Computed values

PtPd (Pmmn, No. 59) | PBEsol+DMFT | max. long-lived d moment (PM state) 0.085 μB | highest instantaneous on-site magnetic moment of the d electrons 0.756 μB | quasiparticle mass enhancement factor m*/mb 1.061
ordered Mn2FeGe0.5Si0.5 (P-4m2, No. 115), at 4 GPa | PET-OMat-S (machine-learned potential) | lowest optical phonon frequency at Γ (imaginary shown as negative) 155.8 cm⁻¹
Ru3Rh2Al5 (P2/m, No. 10) | MACE-MPA-0 (machine-learned potential) | heat of formation -0.87 eV/atom
ordered Hg0.2Zn0.8S0.8Se0.2 (Imm2, No. 44) | PET-OMat-S (machine-learned potential) | heat of formation -0.65 eV/atom
SrCuBiF (P4/nmm, No. 129) | PET-MAD-S 1.6 (machine-learned potential) | heat of formation -1.76 eV/atom
CsRbMgSe2 (I-4m2, No. 119) | AM05 | calculated energy band gap 1.17 eV
CdIn4P4Se (R3m, No. 160) | evGW0@r²SCAN | calculated energy band gap 1.23 eV
Sn2HfSiO6 (R3, No. 146), under biaxial strain of -2% in the (0001) plane | rVV10 | strain energy per atom 9.379 meV per atom | average in-plane stress (tensile positive) -4.880 GPa
HfZr2MoN4 (Pmmm, No. 47) | PBEsol+DMFT | max. long-lived d moment (PM state) 0.216 μB | highest instantaneous on-site magnetic moment of the d electrons 1.620 μB | quasiparticle mass enhancement factor m*/mb 1.139
NbW3CN3 (Amm2, No. 38) | DFT (LDA) (remark: doubtful: it includes the strain energy of another functional's geometry) | heat of formation -0.74 eV/atom
KNaCdO2 (C2/m, No. 12) | DFT (PBEsol) | arithmetic mean of the Voigt and Reuss shear moduli 20.90 GPa | E_Hill 52.63 GPa | ν_VRH 0.259 | vL (polycrystal) 3.995 km/s | aggregate shear-wave velocity VS 2.278 km/s
SrCaCu2Ga2 (P-3m1) | DFT (r2SCAN) | average volume per atom 22.0 Å³ per atom
PtAg3 (P6_3/mmc, No. 194) | EAM (force field) | average volume per atom 16.1 Å³ per atom
θ-Al2O3 (C2/m), +2% biaxial strain in the (001) plane, other dimensions held | DFT (PBEsol) | strain energy per atom 10.25 meV per atom | average in-plane stress (tensile positive) 8.432 GPa
ordered Cd0.25Zn0.75Te (Pm, No. 6), using the MgZn3Te4 cell parameters | WC | calculated energy band gap 0.91 eV
Y5LuN6 (C2/m, No. 12) | DFT (r2SCAN) | average nearest-neighbor distance at the 6-coordinate Lu site 2.409 angstrom
Pt4Rh6LiAu (I4/mmm, No. 139) | HSE12s | calculated energy band gap 0.00 eV
ordered AlP0.4As0.4Sb0.2 (Imm2, No. 44) | PET-OMAD-S (machine-learned potential) | average volume per atom 23.0 Å³ per atom
PbHgZn2S4 (R3m, No. 160) | r²SCAN+rVV10 | average volume per atom 24.0 Å³ per atom
CdB2GeO6 (R-3, No. 148) | DFT (r2SCAN) | bulk modulus K 167 GPa
ordered Hg0.2Zn0.8S0.2Te0.8 (I-4, No. 82) | DFT (PBEsol) | average volume per atom 27.0 Å³ per atom
2H-tantalum disulfide (P6_3/mmc, No. 194), under biaxial strain of -3% in the (0001) plane | rVV10 | average volume per atom 18.8 Å³ per atom [measured: unstrained TaS2 (P63/mmc): volume = 19.18 Å³/atom (diffraction)]
BaGa2S2Se2 (Cccm, No. 66), using the BaAl2S2Se2 cell parameters | hybrid DFT (HSE06) | calculated energy band gap 3.22 eV
Pt2Cu3Ni3 (Fmmm) | BEEF-vdW | near-Fermi-level density of states (DOS, window half-width ≈ 0.4 eV) 1.358 states/eV per atom | spin polarisation of the electronic states near the Fermi level -28.03 % | largest local spin magnetic moment μ_spin 0.528 μB | enthalpy of mixing ΔH_mix from the Pm-3m end members PtNi3 and PtCu3 41.73 meV per atom